{"compound": "A-Gd₂O₃", "system": "+0.8% uniaxial strain along [0001]", "method": "DFT-PBE", "largest atomic spin magnetic moment [μ_B]": 6.772, "E(ε) − E(0) [meV atom⁻¹]": 0.248, "uniaxial tensile stress (negative in compression) [GPa]": 0.922}
{"compound": "WVZr₂Se₈", "system": "nanosheet, on the lattice of Zr2VWS8", "method": "DFT-PBE", "remark": "doubtful", "largest atomic spin magnetic moment [μ_B]": 1.585}
{"compound": "TiRuFe2O6", "space_group": "R3", "method": "DFT-PBE", "largest atomic spin magnetic moment [μ_B]": 3.617}
{"compound": "thortveitite-type Mn2P2O7", "space_group": "C2/m", "system": "-1% biaxial strain in the (100) plane", "method": "AM05", "largest atomic spin magnetic moment [μ_B]": 4.585, "E(ε) − E(0) [meV atom⁻¹]": 1.421, "mean in-plane stress σ_∥ (positive = tensile) [GPa]": -2.008}
{"compound": "orthorhombic FeLiSO₄", "space_group": "Cmcm, No. 63", "method": "DFT-r2SCAN", "largest atomic spin magnetic moment [μ_B]": 2.990}
{"compound": "MnBr2", "space_group": "C2/m", "system": "-0.8% biaxial strain in the (001) plane", "method": "r2SCAN+rVV10", "largest atomic spin magnetic moment [μ_B]": 4.486, "E(ε) − E(0) [meV atom⁻¹]": 0.780, "mean in-plane stress σ_∥ (positive = tensile) [GPa]": -0.598, "experiment": "unstrained MnBr2 (trigonal, P-3m1): ordered moment 5 μB (for Mn, 1.35 K)"}
{"compound": "hexagonal MnTe", "space_group": "P6₃/mmc, No. 194", "system": "+3.6% biaxial strain in the (0001) plane, other dimensions held", "method": "TPSS", "largest atomic spin magnetic moment [μ_B]": 4.019, "experiment": "MnTe (P63/mmc): ordered moment 4.62 μB (for Mn, at 2 K, by neutron diffraction, on a single crystal)"}
{"compound": "hexagonal Mn₂SrBaO₆", "space_group": "P6̄m2, No. 187", "system": "-1.2% uniaxial strain along [1-100]", "method": "rSCAN", "remark": "not the ground state", "largest atomic spin magnetic moment [μ_B]": 2.783}
{"compound": "monoclinic V₂Ni₂MgO₈", "space_group": "P2₁/c, No. 14", "method": "DFT-r2SCAN", "largest atomic spin magnetic moment [μ_B]": 1.660}
{"compound": "monoclinic CoI₂", "space_group": "C2/m, No. 12", "method": "r2SCAN+rVV10", "remark": "doubtful: the cell's symmetry or starting geometry may have kept it from a lower structure", "largest atomic spin magnetic moment [μ_B]": 2.451}
{"compound": "orthorhombic Ni₂Na₂Ge₂O₇", "space_group": "Ama2, No. 40", "method": "PBE+U", "largest atomic spin magnetic moment [μ_B]": 1.800}
{"compound": "orthorhombic Mn₂ScSr₄O₉", "space_group": "Fmm2, No. 42", "method": "DFT-r2SCAN", "largest atomic spin magnetic moment [μ_B]": 3.350}